Computed values

We ran DFT-HSE06 on Cs3Sb2I9 (space group P-3m1) and found that its calculated band gap is 1.83 eV. Experimentally, Cs3Sb2I9 (P-3m1) has a band gap of 2.04 eV (2D layered, approximate). When rock-salt YAs (space group Fm-3m) is calculated with DFT-PBE, the calculated band gap is 0.00 eV. We ran DFT-HSE06 on I-Cu2WSe4 and found that its calculated band gap is 2.05 eV. When orthorhombic SnGeS2 (space group Pmc21, #26) is calculated with DFT-HSE06, the calculated band gap is 1.30 eV. When monoclinic ZnPS3 (space group C2/m, #12) is calculated with DFT-HSE06, the calculated band gap is 3.19 eV. Experiment gives it a band gap of 3.5 eV. We ran DFT-PBE on orthorhombic Li5ReN4 (space group Pmmn, #59) and found that its calculated band gap is 2.96 eV. We ran DFT-r2SCAN on orthorhombic Rb2Au3 (space group Immm, #71) and found that its calculated band gap is 0.00 eV. When Rb2PbO3 (space group Cmc21) is calculated with DD-r2SCANH with spin-orbit coupling, the calculated band gap is 3.96 eV. We ran DFT-PBE on hexagonal CsLiPt (space group P63/mmc, #194) and found that its calculated band gap is 0.72 eV. We ran DFT-r2SCAN on monoclinic Sr2Bi2O2Se3 (space group C2/m, #12) and found that its calculated band gap is 1.48 eV. We ran DD-r2SCANH with spin-orbit coupling on cubic Cs2CaMgF6 (space group Fm-3m, #225) and found that its calculated band gap is 12.47 eV. We ran DFT-r2SCAN on tetragonal GdBiTe (space group P4/nmm, #129) and found that its calculated band gap is 0.00 eV. When cubic Ni2GaSi (space group Fm-3m, #225) (spin-paired calculation) is calculated with DFT-r2SCAN, the calculated band gap is 0.00 eV. We ran DFT-r2SCAN on tetragonal Th3CuSb6 (space group P4/nmm, #129) and found that its calculated band gap is 0.00 eV. We ran DFT-r2SCAN on cubic Zr2TcRu (space group Fm-3m, #225) and found that its calculated band gap is 0.00 eV. When tetragonal Sr3La2Al2O7(O2)2 (space group I4/mmm, #139) is calculated with DFT-HSE06, the calculated band gap is 4.27 eV. When tetragonal NaCuC2 (space group P4/mmm, #123) is calculated with DD-r2SCANH with spin-orbit coupling, the calculated band gap is 2.53 eV. We ran DFT-HSE06 on tetragonal NaMgAs (space group P4/nmm, #129) and found that its calculated band gap is 1.78 eV. We ran DFT-r2SCAN on tetragonal Sr2NbMoO6 (space group P4/mmm, #123) and found that its calculated band gap is 0.00 eV. We ran DFT-HSE06 on monoclinic La2CeO5 (space group C2/c, #15) and found that its calculated band gap is 4.16 eV. We ran DFT-r2SCAN on rhombohedral Li2WTcO6 (space group R3, #146) and found that its calculated band gap is 1.32 eV. We ran DFT-HSE06 on orthorhombic NiPdPt2S4 (space group Cmmm, #65) and found that its calculated band gap is 1.20 eV. We ran optB86b-vdW on rhombohedral Cd(NH3)I2 (space group R3m, #160) and found that its calculated band gap is 2.20 eV. When inverse spinel Mn2FeO4 (space group Imma, #74) is calculated with DFT-PBE, the calculated band gap is 0.00 eV. When monoclinic HgNiS2 (space group C2/m, #12) is calculated with DFT-HSE06, the calculated band gap is 1.75 eV. We ran DFT-r2SCAN on triclinic Al2CrV2O11 (space group P1, #1) and found that its calculated band gap is 1.99 eV. When tetragonal Ba2ZrO4 (space group I4/mmm, #139) is calculated with DFT-HSE06, the calculated band gap is 3.90 eV. We ran DFT-PBE on tetragonal YRe2Os2B4 (space group P-4, #81) and found that its calculated band gap is 0.00 eV. We ran DFT-HSE06 on monoclinic VBr5 (space group C2/m, #12) and found that its calculated band gap is 1.31 eV. When monoclinic La3SbO3 (space group C2/m, #12) is calculated with DFT-HSE06, the calculated band gap is 1.31 eV. We ran DFT-r2SCAN on NiAlSi (space group P4/nmm) and found that its calculated band gap is 0.00 eV. We ran DFT-HSE06 on tetragonal NaMnP (space group P4/nmm, #129) and found that its calculated band gap is 1.65 eV.